scandium vanadium carbide ScVC$_2$ in No. 166
functional: RPBE
density of states within about 0.2 eV of the Fermi level: 0.216 states/eV per atom
mean Fermi velocity: 4.130 10⁵ m/s

MgGeO$_3$ in No. 12
functional: SevenNet-l3i5+D3(BJ) (machine-learned potential)
volume: 10.3 Å³/atom
experimental value: MgGeO3 (C2/c): volume = 10.88 Å³/atom (293 K, diffraction)

tetragonal LaOCl
functional: PBEsol+SOC
bulk modulus: 80 GPa

CdZnSSe in Pmm2, +2.25% biaxial strain in the (100) plane
functional: MACE-MPA-0 (machine-learned potential)
energy relative to the unstrained cell: 7.739 meV/atom
mean in-plane stress, positive in tension: 2.188 GPa

w-BN in P63mc, +1.5% biaxial strain in the (0001) plane
functional: r²SCAN
remark: without LO-TO splitting
highest zone-center phonon: 1124 cm-1
experimental value: unstrained BN (hexagonal, AA' stacking, P63/mmc): highest zone-centre phonon = 1366 cm⁻¹ (Raman spectroscopy)

W3FeB8 in P3m1
functional: PBE
density: 10.81 g/cm³
mean distance to the nearest neighbour: 1.919 Å
lattice constant a: 3.002 Å
lattice constant c: 13.65 Å
mean distance from the Fe site to its 10 nearest neighbours: 2.203 Å

Ga4AsSb3 in Amm2, Amm2 order with 42% unlike pairs
functional: PBE
energy relative to the Pmm2 order: 6.807 meV/atom

tin germanide Sn$_5$Ge$_7$ in No. 5, under biaxial strain of +3% in the (010) plane
functional: r²SCAN
lattice constant a: 9.164 Å
lattice constant b: 8.795 Å
lattice constant c: 7.768 Å
density: 5.846 g/cm³
mean distance to the nearest neighbour: 2.609 Å
shortest distance from Sn to its first shell of neighbours: 2.687 Å

WReS$_3$Se, free-standing 2D crystal
functional: LDA
remark: doubtful
work function: 4.31 eV

Ru-Ni-Sn compound RuNiSn$_8$ in No. 120
functional: PBEsol
formation energy: -0.14 eV/atom

tetragonal CrB, -1.5% axial strain in the [100] direction
functional: PBEsol
lattice constant c: 15.58 Å
density: 6.466 g/cm³
mean distance to the nearest neighbour: 1.946 Å
shortest distance from B to its first shell of neighbours: 1.756 Å
longest distance from B to its first shell of neighbours: 1.773 Å
experimental value: unstrained CrB (MoB type (low-temperature modification), I41/amd): a = 2.94, c = 15.72 Å; unstrained CrB (tetragonal, I41/amd): density = 6200 kg/m³

3R graphite (C), under biaxial strain of +1.5% in the (0001) plane
functional: LDA
lowest optical phonon at the zone centre (negative if imaginary): 881.6 cm⁻¹

indium phosphide InP in No. 186, constrained to the InAs lattice
functional: LAK
calculated band gap: 0.63 eV
experimental value: InP (P63mc): band gap = 1.42 eV (nanostructure, 300 K, photoluminescence)

SnSSe in No. 187, constrained to the MoSSe lattice
functional: r²SCAN
density of states within about 0.2 eV of the Fermi level: 0.389 states/eV per atom

TiSnTe4 in P3m1
functional: SevenNet-0 (machine-learned potential)
remark: doubtful: it includes the strain energy of another functional's geometry
formation energy: -0.43 eV/atom

copper iron nickel oxide CuFeNi$_4$O$_8$ in No. 216
functional: PBE+U
magnetic moment: 0.07 μB/atom

lead tin titanium oxide Pb$_2$SnTiO$_6$ in No. 99
functional: PET-MAD-S 1.6 (machine-learned potential)
volume: 13.2 Å³/atom

Be-V-Mn compound BeVMn in No. 40
functional: PBEsol
longest distance from Mn to its first shell of neighbours: 2.661 Å

Ag3Cu3Sn2 in Pm, -1.6% uniaxial strain along [001]
functional: PBEsol
density of states within about 0.4 eV of the Fermi level: 0.266 states/eV per atom
energy relative to the unstrained cell: 1.064 meV/atom
uniaxial stress, positive in tension: -1.224 GPa

Ga2AlP3 in P3m1, on the lattice of Ga2AlAs3
functional: PBE
lowest optical phonon at the zone centre (negative if imaginary): 77.74 cm⁻¹

ordered Ge$_{0.5}$Si$_{0.5}$O$_2$ in No. 65, under biaxial strain of +1% in the (001) plane
functional: PBE0@PBE
calculated band gap: 5.67 eV

2H-GaP
functional: PBEsol
volume: 20.6 Å³/atom
experimental value: GaP (F-43m): volume = 20.24 Å³/atom (diffraction)

mercury lead oxide HgPbO$_3$ in No. 155
functional: PBEsol
remark: doubtful
density of states within about 0.2 eV of the Fermi level: 0.123 states/eV per atom

KScSn2O6 in Amm2
functional: PBE
volume: 13.8 Å³/atom